trigonal potassium tellurite (space group P-3), -3% (0001) biaxial strain / DFT-PBEsol / perpendicular strain ε_⊥ along the (0001) normal 1.907 %
rhombohedral AlGaZnO₄ (space group R3m) / DFT-PBEsol / m_e* 0.27 m0
trigonal ScInAlN₃ (space group P3m1), P3m1 ordered phase, 25% dissimilar pairs / DFT-PBEsol / E_f -0.98 eV/atom
orthorhombic CuAuSn₈ (space group C222) / PET-OMat-S (machine-learned potential) / bulk elastic modulus 47 GPa
tetragonal PbSnO₂ (space group P4mm), +0.5% [110] uniaxial strain / rev-vdW-DF2 / m_e* 0.29 m0
trigonal ordered Al₀.₅In₀.₅GaO₃ (space group P-3m1), +1% (0001) biaxial strain / DFT-HSE06 / computed smallest valence-to-conduction band gap at the same k-point 3.852 eV
2H-silicon carbide (space group P6₃mc) / MACE-MPA-0 (machine-learned potential) / polycrystalline shear modulus in the Voigt-Reuss-Hill approximation 161.7 GPa / Hill Young's modulus E_H 388.8 GPa / single-crystal elastic constant C11 456.1 GPa / single-crystal elastic constant C12 132.8 GPa / single-crystal elastic constant C13 52.53 GPa / single-crystal elastic constant C33 572.7 GPa [lab value: SiC (mixed 4H and 6H, P63mc): Young's modulus 440 GPa (ceramic, 1 wt% C added, 0.22 wt% O in powder, mainly 6H); SiC (phase not stated): shear modulus 192 GPa]
AlGaPAs (space group Pm) / MACE-MPA-0 (machine-learned potential) / E_f -0.47 eV/atom
W3Ge2Si4 (space group Cm), at 8 GPa / DFT-PBE / computed band gap 0.00 eV
monoclinic ordered Ba₀.₅Sr₀.₅Al₄ (space group C2/m) / PET-OMAD-S (machine-learned potential) / V/N 22.3 Å^3/atom
monoclinic silicon (space group C2/m) / DFT-PBE / minimum pair distance r_min around Si sites 2.330 angstrom
spinel zinc thiochromite (space group Fd-3m) / DFT-PBE / V/N 18.3 Å^3/atom [lab value: volume 17.72 Å³/atom (diffraction)]
hexagonal NaSb (space group P6₃/mmc), starting prototype: NiAs / DFT-PBEsol / ΔE relative to P21/c 502.9 meV per atom
orthorhombic Zr₂MoRu₃Si₃ (space group Amm2) / PET-OMAD-S (machine-learned potential) / V/N 14.9 Å^3/atom
tetragonal ordered Cs₀.₅Rb₀.₅PbI₃ (space group P4/mmm) / PBE+D3(BJ) (remark: doubtful: it includes the strain energy of another functional's geometry) / E_f -1.34 eV/atom
TiNbCN (space group P3m1) / PET-MAD-S 1.6 (machine-learned potential) / polycrystalline shear modulus in the Voigt-Reuss-Hill approximation 133.2 GPa / Hill Young's modulus E_H 339.4 GPa / single-crystal elastic constant C11 457.5 GPa / single-crystal elastic constant C12 89.13 GPa / single-crystal elastic constant C13 154.5 GPa / single-crystal elastic constant C33 575.7 GPa [lab value: TiNbCN (alloy, Fm-3m): Young's modulus 460 GPa (sound velocity)]